Simulation summary

Crystal; Space group; System; Theory; Result; experiment
HfZrNbTe6; P3m1; -1.6% biaxial strain in the (0001) plane; r²SCAN+rVV10; "lattice parameter along the a axis 3.820 Å; c 20.51 Å; mass per unit volume 7.228 g/cc; average nearest-neighbour interatomic distance 2.852 Å; shortest center-to-vertex distance in the Zr coordination polyhedron 2.878 Å; distance from Zr to its farthest first-shell neighbor 2.879 Å"; -
Mg2CdZnO4; P-4m2; -; r²SCAN; "lattice parameter along the a axis 3.307 Å; c 9.373 Å; mass per unit volume 4.705 g/cc; average nearest-neighbour interatomic distance 2.002 Å; shortest center-to-vertex distance in the O coordination polyhedron 1.973 Å; distance from O to its farthest first-shell neighbor 2.187 Å"; -
trigonal S3SeVW; P3m1; +1% (0001) biaxial strain; r²SCAN+D3(BJ); "lattice parameter along the a axis 3.237 Å; c 12.28 Å; mass per unit volume 6.109 g/cc; average nearest-neighbour interatomic distance 2.409 Å; shortest center-to-vertex distance in the V coordination polyhedron 2.370 Å; distance from V to its farthest first-shell neighbor 2.373 Å"; -
NiAs-type magnesium selenide; P63/mmc; +1% (0001) biaxial strain; r²SCAN; "lattice parameter along the a axis 3.879 Å; c 6.381 Å; mass per unit volume 4.125 g/cc; average nearest-neighbour interatomic distance 2.750 Å; shortest center-to-vertex distance in the Mg coordination polyhedron 2.750 Å; distance from Mg to its farthest first-shell neighbor 2.750 Å"; unstrained MgSe (cubic): density = 4.2 g/cm³
rhombohedral Ni2PdSn4; R-3m; under an applied pressure of 4 GPa; r²SCAN; "lattice parameter along the a axis 4.106 Å; c 26.52 Å; mass per unit volume 8.986 g/cc; average nearest-neighbour interatomic distance 2.590 Å; shortest center-to-vertex distance in the Pd coordination polyhedron 2.621 Å; distance from Pd to its farthest first-shell neighbor 2.740 Å"; -
orthorhombic BaCu2O3; Cmmm; -; r²SCAN; "lattice parameter along the a axis 3.986 Å; unit-cell parameter b 11.52 Å; c 3.899 Å; mass per unit volume 5.793 g/cc; average nearest-neighbour interatomic distance 2.025 Å; average bond length from Ba to its 8 closest atoms 2.792 Å"; -
HfTaSnSe6; P3m1; -; r²SCAN+D3(BJ); "lattice parameter along the a axis 3.691 Å; c 18.67 Å; mass per unit volume 7.176 g/cc; average nearest-neighbour interatomic distance 2.654 Å"; -
tetragonal BaO2; I4/mmm; -1.5% biaxial strain in the (110) plane; HSE06; "lattice parameter along the a axis 3.794 Å; c 6.756 Å; mass per unit volume 5.783 g/cc; average nearest-neighbour interatomic distance 1.858 Å; shortest center-to-vertex distance in the Ba coordination polyhedron 2.646 Å; distance from Ba to its farthest first-shell neighbor 2.813 Å"; "unstrained BaO2 (C11, tetragonal, I4/mmm): a = 3.816, c = 6.851 Å; unstrained BaO2 (tetragonal, I4/mmm): density = 5.43 g/cm³"
orthorhombic AgBa2CuGe6; Amm2; -; r²SCAN; "lattice parameter along the a axis 6.515 Å; unit-cell parameter b 6.542 Å; c 10.38 Å; mass per unit volume 6.620 g/cc; average nearest-neighbour interatomic distance 2.724 Å"; -
cubic antiperovskite OSnSr3; -; -; r²SCAN; "lattice parameter along the a axis 5.146 Å; mass per unit volume 4.843 g/cc; average nearest-neighbour interatomic distance 2.786 Å; average bond length from Sn to its 12 closest atoms 3.639 Å"; a = 5.137 Å (300 K, synchrotron powder XRD), density = 4.78 g/cm³ (perovskite type)
trigonal CdI6Sr2; P-31m; under an applied pressure of 1.5 GPa; HSE06+D3; "lattice parameter along the a axis 7.810 Å; c 6.763 Å; mass per unit volume 4.876 g/cc; average nearest-neighbour interatomic distance 3.059 Å; shortest center-to-vertex distance in the Cd coordination polyhedron 3.011 Å; distance from Cd to its farthest first-shell neighbor 3.011 Å"; -
full-Heusler TaFe2Al; Fm-3m; at 8 GPa; r²SCAN; "lattice parameter along the a axis 5.806 Å; mass per unit volume 10.85 g/cc; average nearest-neighbour interatomic distance 2.514 Å; shortest center-to-vertex distance in the Fe coordination polyhedron 2.514 Å; distance from Fe to its farthest first-shell neighbor 2.514 Å; ΔV/V0 -3.075 %"; -
tetragonal ordered In0.6Al0.4P; I-4m2; -; r²SCAN; "lattice parameter along the a axis 4.050 Å; c 28.70 Å; mass per unit volume 3.904 g/cc; average nearest-neighbour interatomic distance 2.467 Å"; -
tetragonal Ti2W; I4/mmm; +1.5% (001) biaxial strain; r²SCAN; "lattice parameter along the a axis 3.271 Å; c 9.368 Å; mass per unit volume 9.261 g/cc; average nearest-neighbour interatomic distance 2.722 Å; shortest center-to-vertex distance in the Ti coordination polyhedron 2.722 Å; strain perpendicular to the (001) plane -2.114 %"; -
RbAg3Te2; P-3m1; +1.6% biaxial strain in the (0001) plane; r²SCAN; "lattice parameter along the a axis 6.010 Å; c 7.061 Å; mass per unit volume 4.994 g/cc; average nearest-neighbour interatomic distance 2.861 Å; shortest center-to-vertex distance in the Rb coordination polyhedron 3.777 Å; distance from Rb to its farthest first-shell neighbor 3.777 Å"; -
triclinic F6K3Zn; P-1; -3% (001) biaxial strain; r²SCAN; "lattice parameter along the a axis 5.808 Å; unit-cell parameter b 5.815 Å; c 6.422 Å; mass per unit volume 3.096 g/cc; average nearest-neighbour interatomic distance 2.134 Å; shortest center-to-vertex distance in the F coordination polyhedron 1.916 Å"; -
NaPt3B; P6/mmm; -; r²SCAN; "lattice parameter along the a axis 5.552 Å; c 5.535 Å; mass per unit volume 13.91 g/cc; average nearest-neighbour interatomic distance 2.271 Å"; a = 5.547, c = 5.504 Å (diffraction)
theta-aluminum(III) oxide; -; +1% (001) biaxial strain; r²SCAN; "lattice parameter along the a axis 11.93 Å; unit-cell parameter b 2.939 Å; c 5.596 Å; mass per unit volume 3.562 g/cc; average nearest-neighbour interatomic distance 1.790 Å; shortest center-to-vertex distance in the Al coordination polyhedron 1.755 Å"; "Al2O3 (C2/m): a = 11.854, b = 2.904, c = 5.622 Å (neutron powder diffraction, on the paper's own axes); unstrained Al2O3 (θ, monoclinic, C2/m): density = 3.56 g/cm³"
orthorhombic ordered Ga0.5Al0.5P0.25Sb0.75; Amm2; -; r²SCAN; "lattice parameter along the a axis 4.234 Å; unit-cell parameter b 8.472 Å; c 11.96 Å; mass per unit volume 4.563 g/cc; average nearest-neighbour interatomic distance 2.521 Å"; -
tetragonal AlCuHg2Se4; I-4; -; r²SCAN; "lattice parameter along the a axis 5.914 Å; c 11.54 Å; mass per unit volume 6.645 g/cc; average nearest-neighbour interatomic distance 2.479 Å"; -
3R-gallium monoselenide; -; uniaxial strain ∥ [1-100]: +0.8%; HSE06+D3; "lattice parameter along the a axis 3.781 Å; c 24.47 Å; mass per unit volume 4.913 g/cc; average nearest-neighbour interatomic distance 2.455 Å; shortest center-to-vertex distance in the Ga coordination polyhedron 2.450 Å; distance from Ga to its farthest first-shell neighbor 2.465 Å"; "unstrained GaSe (hexagonal, c = 23.86 polytype, R3m): a = 3.74, c = 23.86 Å; unstrained GaSe (hexagonal, layered): density = 5.03 g/cm³"
Ru5Ni; P-6m2; +3.6% uniaxial strain along [1-100]; r²SCAN; "lattice parameter along the a axis 2.756 Å; c 12.45 Å; mass per unit volume 11.71 g/cc; average nearest-neighbour interatomic distance 2.584 Å; shortest center-to-vertex distance in the Ru coordination polyhedron 2.553 Å; distance from Ru to its farthest first-shell neighbor 2.756 Å"; -
K2NaH2F; Cm; -2.4% biaxial strain in the (001) plane; r²SCAN; "lattice parameter along the a axis 18.91 Å; unit-cell parameter b 3.635 Å; c 6.599 Å; mass per unit volume 1.896 g/cc; average nearest-neighbour interatomic distance 2.499 Å; shortest center-to-vertex distance in the K coordination polyhedron 2.564 Å"; -
rhombohedral ordered Mg0.2Cd0.4Hg0.4Te; R3m; -; r²SCAN; "lattice parameter along the a axis 4.635 Å; c 56.52 Å; mass per unit volume 6.103 g/cc; average nearest-neighbour interatomic distance 2.829 Å; shortest center-to-vertex distance in the Te coordination polyhedron 2.806 Å; distance from Te to its farthest first-shell neighbor 2.855 Å"; -